Simulation summary

| Compound | Space group | measured | Method | Result |
|---|---|---|---|---|
| BiCsF6 | F-43m, no. 216 | - | r²SCAN | shear modulus 1 GPa; Young's modulus 2 GPa |
| U2MnO6 | Immm, no. 71 | - | r2SCAN+U | volume 12 Å³ per atom |
| NaNd2RuO6 | P21/c | - | r²SCAN | formation energy -2.6 eV per atom |
| Gd2Al3Si | R-3m | - | r²SCAN | net magnetic moment 0.0 μB per atom |
| CuS2 | Pnnm, no. 58 | CuS2 (Pa-3): band gap 0 eV (a metal, no gap) | r²SCAN | computed band gap 0.0 eV |
| Ra2LaTaO6 | Fm-3m | - | HSE | volume 17 Å³ per atom |
| Bi2PbMg5 | R-3m, no. 166 | - | r²SCAN | net magnetic moment 0.0 μB per atom |
| UCaF6 | Amm2, no. 38 | - | r2SCAN+U | volume 13 Å³ per atom |
| TlLiO2 | R-3m, no. 166 | - | r²SCAN | computed band gap 1.2 eV |
| dwornikite (NiSO4·H2O) | - | - | r2SCAN+U | formation energy -1.4 eV per atom |
| FeN | F-43m, no. 216 | - | r²SCAN | shear modulus 61 GPa; Young's modulus 163 GPa |
| La2MgSi2 | P4/mbm | - | r2SCAN+rVV10 | volume 25 Å³ per atom |